DFT results

Task: estimate the rigid-ion Morse (force field) result for ordered Sn0.5Si0.5O2 [Pmn21, #31] (-0.75% biaxial strain in the (100) plane).
Answer: average volume per atom 10.0 Å^3/atom

Q: What does DFT (PBE) give for La4Ni3O8 [I4/mmm, #139] (-1% biaxial strain in the (100) plane)?
A: The average volume per atom is 13.6 Å^3/atom.
Experiment gives unstrained La4Ni3O8 (I4/mmm) a volume of 13.72 Å³/atom (diffraction).

Q: What does PET-OMat-S (machine-learned potential) give for ZrVMo2 [P2/m]?
A: The average volume per atom is 16.6 Å^3/atom.

Q: What does PET-MAD-S 1.6 (machine-learned potential) give for Pb7S2Se5 [Immm, #71]?
A: The average volume per atom is 28.8 Å^3/atom.